Simulation summary

* CaO₄SrTi (Cmcm, #63), using the SrCaGeO₄ cell parameters: DFT-PBEsol shear modulus (Hill average) 87.79 GPa, Young's modulus (Hill average) 225.9 GPa, Poisson's ratio (Hill average) 0.286, longitudinal speed of sound in a polycrystal 7.970 km/s, transverse speed of sound in a polycrystal 4.360 km/s
* Bi₂Ca₅O₂ (P4/mmm, #123), (001) biaxial strain, ε = +3.6%: BLYP volume 26.7 Å³ per atom
* DyGa₄LuNi₂ (Amm2, #38): DFT (r2SCAN) (remark: not the ground state) volume 16.7 Å³ per atom
* MoW8 (I4/mmm): DFT (r2SCAN) density of states within about 0.2 eV of the Fermi level 0.418 states/eV per atom
* Ca2RhZnO6 (C2/m): WC density of states within about 0.2 eV of the Fermi level 0.395 states/eV per atom, spin polarisation near the Fermi level -10.78 %, largest spin moment on one atom 1.127 μB
* Br₅Pb₄Sb (C2/m, #12): DFT-PBEsol (remark: doubtful) static dielectric constant 35.9
* hexagonal CW, (112̄0) biaxial strain, ε = +0.75%: hybrid DFT (HSE06) calculated band gap 0.00 eV [experiment: unstrained CW (P-6m2): band gap 0 eV (a metal, no gap)]
* C₄Hf₅O (R3̄m, #166): SevenNet-0 (machine-learned potential) formation energy -1.34 eV per atom
* CRu₆Ti₂ (Fm3̄m, #225): DFT (r2SCAN) reflectance at 589 nm 62.52 %, refractive index at 193 nm 1.367
* AgBiInNi₃ (P6̄m2, #187): DFT-PBEsol calculated band gap 0.00 eV
* Al2TaN3O (Immm): DFT-PBEsol (remark: without LO-TO splitting) highest zone-center phonon frequency 995 cm⁻¹
* CeCu2Si2 (I4/mmm), at 12 GPa: DFT (r2SCAN) volume 14.9 Å³ per atom [experiment: CeCu2Si2 (I4/mmm) at ambient pressure: volume 16.59 Å³/atom (198 K, diffraction)]
* CH₇P₇O₄ (Pc, #7): HSE06+D3 calculated band gap 1.94 eV
* LaCuCoP2 (I-4m2): hybrid DFT (HSE06) (remark: doubtful: it includes the strain energy of another functional's geometry) formation energy -0.75 eV per atom
* CaO₉Sr₂Zr₃ (Pm, #6): hybrid DFT (HSE06) calculated band gap 5.41 eV
* C₂H₄O₂ (Pna2₁, #33): optB88-vdW calculated smallest direct gap 5.083 eV